First-principles data

At the HSE06 hybrid DFT level, cubic CaSrCs2Br6 [No. 225] shows a calculated electronic band gap of 5.46 eV.
At the rVV10 level, cubic GeF4 [No. 217] (pressurized to 1 GPa) shows a frequency of the lowest Γ-point optical mode (negative values denote imaginary frequencies) of 155.4 1/cm.
According to HSE06 hybrid DFT, trigonal MgRaPH [No. 156] has a calculated electronic band gap of 2.68 eV.
According to HSE06 hybrid DFT, chalcopyrite AlAgSe2 (under uniaxial strain of +2% in the [001] direction, other dimensions fixed) has a calculated electronic band gap of 2.27 eV. Experimentally, unstrained AlAgSe2 (I-42d) has a band gap of 2.7 eV (powder, diffuse reflectance).
At the Hartree-Fock level, orthorhombic Al2In2P3N [No. 25] shows a calculated electronic band gap of 6.84 eV.
At the r2SCAN meta-GGA level, tetragonal Cd2SrSi2 [No. 139] shows a mean atomic volume of 22.5 Å³ per atom.
At the DFT (PBEsol) level, HfPtAgCu [I-4m2] shows a Debye temperature ΘD from the average sound velocity of 249.0 K.
At the DFT (PBEsol) level, orthorhombic ordered Sc0.25Al0.75N [No. 38] (under uniaxial strain of -2.4% in the [010] direction, other dimensions fixed) shows a calculated direct gap Eg,dir of 3.188 eV.